Formula, Symmetry, Theory, Calculated direct gap Eg^dir [eV], Calculated electronic band gap Eg with SOC included [eV], expt.
AgScO2, No. 194, hybrid DFT (HSE06), 4.24, 3.53, "AgScO2 (R-3m): optical gap 3.8 eV (powder, diffuse reflectance)"